DFT results

Formula; Space group; Case; observed; Method; Remark; High-frequency dielectric constant ε_∞
hexagonal perovskite Ta4Ba5O15; -; -; -; PBEsol; -; 4.85
zinc-blende AlSb; -; -; electronic permittivity 10.2 (optical dielectric constant); LDA; -; 11.7
Li2B4O7; I41cd; r2SCAN+rVV10 optimized structure; -; r²SCAN; -; 2.56
brucite (MgO2H2); -; -; electronic permittivity 2.5 (brucite, single crystal, along c, square of measured refractive index); HSE06+D3; -; 2.47
zinc-blende GaSb; -; -; electronic permittivity 14 (zincblende); HSE06; -; 14.1
orthorhombic GeS; -; -; electronic permittivity 14.8 (along c); r2SCAN0; -; 7.99
CdGeP2 chalcopyrite; -; r2SCAN+rVV10 optimized structure; electronic permittivity 9.85 (chalcopyrite); r²SCAN; -; 10.8
Pb5P3O12Cl; P63/m; -; -; B3LYP; -; 3.78
BaGa2Ge2O8; P21/c; -; -; PBEsol; -; 3.11
TaGa3Ca3Si2O14; P321; -; -; r²SCAN; -; 3.28
LiMnPO4; Pnma; -; -; RPBE; -; 3.16
zinc-blende ZnSe; F-43m; -; electronic permittivity 5.9 (cubic); BLYP; -; 7.72
rock-salt EuTe; -; -; electronic permittivity 5.92; HSE06+D3; -; 7.13
rock-salt MgS; Fm-3m; r2SCAN+rVV10 optimized structure; electronic permittivity 5.11 (rock-salt); r²SCAN; -; 4.90
InBr; Cmcm; -; electronic permittivity 6.5; r2SCAN+D3; -; 7.31
zinc-blende CdTe; -; r2SCAN+rVV10 optimized structure; electronic permittivity 7.1 (zincblende, 300 K); r2SCAN with spin-orbit coupling; by independent particles and with the shift to HSE06's gap; 7.23
Sr2AlNbO6; Fm-3m; -; -; PBE; -; 4.59
2H-MoSe2; -; -; electronic permittivity 17.1 (2H, in the basal plane, infrared reflectivity); LDA; -; 14.1
Li2SO4·H2O; P21; -; -; HSE06+D3; -; 2.17
orthorhombic I; -; -; -; revPBE+D3; -; 14.9
tetragonal WSrO4; -; -; -; LDA; -; 3.76
Ba3MgSb2O9; P63/mmc; -; -; BLYP; -; 3.92
zircon-type ZrSiO4; -; -; electronic permittivity 3.84 (zircon, above 10^12 Hz); revPBE; -; 4.17
1:2 ordered perovskite Nb2MgBa3O9; -; -; -; HSE06+D3; -; 4.28
Ti4CdCu3O12; Im-3; -; -; PBE; -; 10.8
chalcopyrite-type ZnGeP2; -; -; electronic permittivity 10.07 (chalcopyrite); RPBE; -; 12.1
rock-salt RbCl; Fm-3m; r2SCAN+rVV10 optimized structure; electronic permittivity 2.19 (rock-salt, square of optical refractive index); HSE06; on the structure from r²SCAN+rVV10; 2.25
scheelite-type BaMoO4; I41/a; -; -; LDA; -; 3.79
NbInSr2O6; P21/c; -; -; PBE; -; 4.74
orthorhombic GaLaO3; Pnma; -; -; revPBE+D3; -; 5.01
scheelite-type WEuO4; -; -; electronic permittivity 3.24 (scheelite type); LDA; -; 17.3
cubic In2CdS4; -; -; electronic permittivity 6.5; B3LYP; -; 6.31